DFT results

Compound  Space group  Theory  Result  experimental value
Fe3Ir2(103) surface  I4/mmm, #139  r2SCAN meta-GGA  specific surface energy 2.48 J m-2  -
CrVO3  R3c  r2SCAN+U  critical tensile strain εc at peak stress 24 %; σ_ideal (tension ∥ c) 59.9 GPa  -
AgInTeSe  I2_12_12_1, #24  the RPA on the volume (on r2SCAN's orbitals)  volume in the random-phase approximation 30.50 Å3/atom  -
Rb2W2O7  P21/c  r2SCAN meta-GGA  shear modulus of elasticity 33 GPa; Young modulus 82 GPa  -
magnesium nitride  I4/mmm, #139  r2SCAN meta-GGA  E_f -0.70 eV per atom  Mg3N2 (Ia-3): formation enthalpy -461.8 kJ/mol (298 K)
double perovskite Sr2CrSbO6  C2/m, #12  r2SCAN+U  largest local moment 2.43 μB; saturation magnetization 0.00 T; energy advantage of parallel spin alignment over the best alternative arrangement -1 meV per magnetic atom  Sr2CrSbO6 (P-1): ordered moment 2.368 μB (for Cr, 2 K, neutron powder diffraction)
HgPdTeO6  P-31c, #163  r2SCAN+rVV10  bulk modulus B0 132 GPa  -
L12 TiCo3  Pm-3m  r2SCAN meta-GGA  cell volume per atom 11.5 Å3/atom  volume 11.38 Å³/atom (diffraction)
SbHPOCl3F6  Pnma, #62  diffusion Monte Carlo on cohesion (with LDA's fixed nodes)  DMC cohesive energy 3.40 eV per atom  -
Pt6Si5(001) surface  P2_1/m, #11  r2SCAN meta-GGA  work function 5.11 eV  -
Zr2N2S(10-10) surface  P6_3/mmc, #194  r2SCAN+rVV10  specific surface energy 1.48 J m-2  -
rock-salt MnO  Fm-3m  r2SCAN+U  density 5.38 g/cm³; energy relative to competing phases -60 meV per atom  density 5.46 g/cm³ (manganosite)